As measured, TiNiSi (Pnma) has a volume of 13.19 Å³/atom (diffraction). According to GGA-PBEsol, half-Heusler TiNiSi has a volume of 14.0 Å³/atom.
At the GGA-PBE level, Cd$_{5}$Zn$_{3}$S$_{7}$Se (space group P3m1, trigonal) shows a lattice constant a of 4.076 Å, a lattice constant c of 26.98 Å, a density of 4.541 g/cm³ and a mean distance to the nearest neighbour of 2.474 Å.
At the r²SCAN level, Hg2Mn2SeTe3 (space group P3m1) (remark: doubtful: it relaxed to a cell whose proportions differ from the given one's by over 8%) shows a volume of 28.1 Å³/atom.
At the PET-OMAD-S (machine-learned potential) level, Ca2NH (space group P-3m1) (+1.5% shear strain between [11-20] and [1-100]) shows an energy relative to the unstrained cell of 0.437 meV/atom and a shear stress of 0.623 GPa.
At the GGA-PBEsol level, HfSnO$_{4}$ (space group I4$_{1}$/a, tetragonal) shows a volume of 11.3 Å³/atom.
At the vdW-DF-C09 level, GeInSbSe$_{4}$ (space group R3m, rhombohedral) shows a formation energy of -0.21 eV/atom.
At the HSE level, InGaAsSb (space group R3m) shows a calculated smallest direct gap of 0.506 eV.
At the GFN1-xTB (tight binding) level, SnSi$_{3}$Ge$_{4}$ (space group P$\bar{4}$m2, tetragonal) (-1.6% uniaxial strain parallel to [001]) shows a volume of 24.1 Å³/atom.
According to GGA-PBE, an atomically thin sheet of Sn$_{2}$Se$_{3}$Te (remark: doubtful) has an electron affinity of 5.26 eV.
According to r²SCAN, Sc3InN4 (space group Cmmm) (+2% uniaxial strain along [001]) has a hole mass (harmonic mean over directions) of 0.448 m_e, an energy relative to the unstrained cell of 5.133 meV/atom and a uniaxial stress, positive in tension of 7.131 GPa.
At the MACE-MPA-0+D3(BJ) (machine-learned potential) level, GaAlO$_{3}$ (space group Cm, monoclinic) shows a formation energy of -2.65 eV/atom.
At the AM05 level, Ni$_{6}$GaAl (space group P4/mmm, tetragonal) shows a magnetic moment of 0.15 μB/atom.
As measured, unstrained ZnS (cubic, F-43m) has an electronic permittivity of 5.13. As measured, unstrained ZnS (β, cubic, F-43m) has a refractive index of 2.368 (single crystal, at 589 nm). At the GGA-PBEsol level, cubic ZnS (biaxial ε$_{∥}$ = +2%, (001) plane) shows a lowest optical phonon at the zone centre (negative if imaginary) of 269.1 cm⁻¹, a mean electronic relative permittivity of 6.087 and a long-wavelength refractive index (mean over directions) of 2.467.
According to r²SCAN, Ta$_{3}$NbCN$_{3}$ (space group Cm, monoclinic) (at p = 3 GPa) has a density of states within about 0.2 eV of the Fermi level of 0.269 states/eV per atom.
Experiment gives Cs2SnI6 (Fm-3m) a volume of 43.67 Å³/atom (293 K, diffraction). At the PET-MAD-S 1.6 (machine-learned potential) level, Cs$_{2}$SnI$_{6}$ (space group Fm$\bar{3}$m, cubic) shows a volume of 44.9 Å³/atom.
According to rev-vdW-DF2, paraelectric SbSI ([010] axis strained by +2.4%, remaining dimensions unchanged) has an energy relative to the unstrained cell of 2.982 meV/atom and a uniaxial stress, positive in tension of 1.323 GPa.
According to GGA-PBE, CdZnF$_{4}$ (space group Cmmm, orthorhombic) has a volume of 14.1 Å³/atom.
According to GGA-PBE, MgZn2O3 (space group P3m1) (+1.5% biaxial strain in the (0001) plane) has a strain normal to the (0001) plane of -1.535 %.
At the GGA-PBE level, Rb2KCs3Cl3Br3 (space group Cmm2) (under biaxial strain of +3.6% in the (010) plane) shows a calculated band gap of 4.02 eV.
At the GGA-PBEsol level, TiNbO$_{4}$ (space group P$\bar{4}$m2, tetragonal) shows a formation energy of -2.77 eV/atom.
At the GW (G0W0@PBE) level, VCoSi (space group F$\bar{4}$3m, cubic) ([001] axis strained by +3%, remaining dimensions unchanged) shows a calculated band gap of 0.78 eV.
Measurements on Ca2Ge (Pnma) find a = 7.734, b = 4.834, c = 9.069 Å (diffraction, on the paper's own axes). According to r²SCAN, orthorhombic Ca$_{2}$Ge has a lattice constant a of 7.658 Å, a lattice constant b of 4.840 Å, a lattice constant c of 9.022 Å, a density of 3.035 g/cm³, a mean distance to the nearest neighbour of 3.032 Å and a shortest distance from Ge to its first shell of neighbours of 2.995 Å.
According to GGA-PBEsol, TaNbO$_{5}$ (space group Pm, monoclinic) (remark: doubtful) has an electron effective mass of 0.51 m_e.
According to PET-MAD-S 1.6 (machine-learned potential), MoSi2-type Hf$_{2}$Cu (space group I4/mmm, tetragonal) (+2.4% uniaxial strain parallel to [001]) has a lowest optical phonon at the zone centre (negative if imaginary) of 123.2 cm⁻¹.
According to r²SCAN, Y$_{3}$Sc$_{4}$N$_{7}$ (space group C2/m, monoclinic) (C2/m atomic arrangement with 48% mixed pairs) has a calculated band gap of 0.45 eV.
According to GGA-PBEsol, a sheet of PbSn3O4 (remark: doubtful) has an ionization potential of 4.68 eV.
At the LDA level, BiSbPI (space group P3m1, trigonal) (remark: doubtful: it includes the strain energy of another functional's geometry) shows a formation energy of -0.20 eV/atom.
According to HSE, CuInCl$_{4}$ (space group Cmmm, orthorhombic) (at p = 6 GPa) has a calculated band gap of 1.29 eV.
According to LDA, WMoGeSi$_{3}$ (space group P4mm, tetragonal) has a formation energy of -0.41 eV/atom.
At the GGA-PBE level, GeC2O6 (space group C222) shows a density of 3.297 g/cm³, a mean distance to the nearest neighbour of 1.432 Å, a lattice constant a of 4.499 Å, a lattice constant b of 8.308 Å, a lattice constant c of 5.191 Å and a mean distance from the C site to its 4 nearest neighbours of 1.400 Å.
At the GGA-PBE level, LiAg2 (space group P-3m1) shows a volume of 17.0 Å³/atom.
At the PET-OMAD-S (machine-learned potential) level, In3B3N5As (space group P3m1) shows a formation energy of 0.16 eV/atom.